Simulation summary

cubic FeCr₂S₄ (Fd3̄m), under uniaxial strain of +0.5% in the [001] direction
functional: DFT (PBEsol)
volume: 16.3 Å³ per atom
expt.: unstrained FeCr2S4 (Fd-3m): volume = 17.83 Å³/atom (diffraction)

monoclinic ordered K₁.₅Rb₁.₅H₂Br (C2)
functional: HISS
remark: doubtful
hole mass (harmonic mean over directions): 3.013 m_e

tetradymite-type Bi₂Te₂Se, under uniaxial strain of +3% in the [112̄0] direction
functional: r2SCAN+D3(BJ)
volume: 33.2 Å³ per atom

tetragonal Ta₂FeIr₂NiZn₂ (P4̄m2)
functional: PBEsol+DMFT
largest lasting moment of a d shell in the paramagnet: 0.464 μB
largest instantaneous moment of a d shell: 1.768 μB
mass enhancement of the quasiparticles: 1.312